Calculated properties

According to PET-OMat-S (machine-learned potential), the (101) facet of PtSi4 (P4/nbm) (5.4 Å film) has a surface energy σ of 0.86 J/m2. According to rSCAN, In2Ga3AlAs3P3 (Cm) has a m_e* of 0.11 m_e. At the DFT-LDA level, the (110) facet of W6C5 (C2/m) (4.4 Å film) shows an electron work function of 4.59 eV. At the r2SCAN meta-GGA level, the S_Te^0 defect in Pb2STe (R-3m) (28-atom cell, from the pure elements) shows a formation energy E_f of -0.20 eV. According to GGA-PBEsol, the Ga_Sb^0 defect (next to 2 Ga and 2 In) in In2GaAlSb4 (P-4m2) (32-atom cell, from the pure elements) (remark: doubtful) has a formation energy E_f of 0.93 eV. At the PET-OMat-S (machine-learned potential) level, Mo3CrN4 (P-3m1) shows a formation energy of -0.51 eV/atom. According to HSE06@PBE, the (10-10) facet of wurtzite zinc telluride (7.4 Å film) has a calculated band gap of 2.62 eV. In the lab, ZnTe (P63mc) shows a band gap of 2.3 eV (nanostructure, micro-photoluminescence of single nanowires at room temperature). According to SevenNet-0 (machine-learned potential), Na3Ag2F5 (Immm) has a lowest Γ-point phonon frequency excluding acoustic modes (imaginary reported as negative) of 51.36 cm^-1. At the GGA-PBEsol level, the (010) facet of Y3Ru (Pnma) (13.6 Å film) shows a surface energy σ of 1.10 J/m2. At the DFT-LDA level, lithium bromide (I4/mmm) (under +2% of biaxial strain in the (001) plane) shows a calculated widest band gap in the vicinity of the Fermi level of 4.744 eV and a calculated occupied-unoccupied gap of 4.744 eV. Measurements on unstrained LiBr (Fm-3m) find an optical gap of 7.2 eV (lowest absorption peak). According to GGA-PBE, a film with its surfaces parallel to the (001) planes of Na2CuInP2 (about 7 Å thick, with Hg for the outermost Na) has an electronic density of states near the Fermi level (within about 0.2 eV) of 0.515 states/eV per atom. At the DFT-LDA level, the (001) surface of GdN (Fm-3m) (12.2 Å film) shows a surface energy σ of 1.11 J/m2. At the GGA-PBE level, Mo3Fe2CoB3 (Amm2) (remark: doubtful: it includes the strain energy of another functional's geometry) shows an enthalpy of mixing ΔH_mix from the P-62m end members MoFeB and MoCoB of -2.311 meV/atom. According to GGA-PBEsol, the (100) facet of ThRhSi3 (I4mm) (8.5 Å film) has an electron work function of 3.93 eV. At the PET-OMat-S (machine-learned potential) level, L12 Ni3Pt (Pm-3m) shows a mean atomic volume of 12.1 Å3/atom. According to HSE06@PBE, the (010) facet of Cd2ZnS2Se (Imm2) (18.2 Å film) has an ionization potential (IP) of 6.38 eV. At the PBE0@PBE level, the (110) facet of rutile-type zinc(II) fluoride (6.8 Å film) shows an E_vac − E_CBM of 4.16 eV. According to GGA-PBE, the (110) facet of CaF2-type cobalt disilicide (5.6 Å film) has an electron work function of 4.90 eV. As measured, CoSi2 (Fm-3m) has a work function of 4.62 eV (polycrystal). At the GGA-PBEsol level, the (11-20) facet of IrAl3 (P6_3/mmc) (8.6 Å film) shows an electronic density of states near the Fermi level (within about 0.2 eV) of 0.293 states/eV per atom. At the GGA-PBE level, Hf3ZrN4 (Imm2) shows an electronic density of states near the Fermi level (within about 0.2 eV) of 0.252 states/eV per atom. According to r2SCAN meta-GGA, the (0001) surface of Mg3Sn (P63/mmc) (12.9 Å film) has a calculated band gap of 0.00 eV. According to GGA-PBE, a neutral K vacancy (next to 8 K) in cubic K3Sb (Fm-3m) (32-atom cell) (remark: doubtful) has a total magnetization of the cell of 0.000 Bohr magnetons and a largest single-site spin moment (m_max) of 0.000 Bohr magnetons. At the PBE+D3 level, In2GaSb3 (Imm2) shows a mean atomic volume of 33.8 Å3/atom. At the GGA-PBEsol level, GeSi9C4 (Cm) shows an electronic density of states near the Fermi level (within about 0.4 eV) of 0.155 states/eV per atom.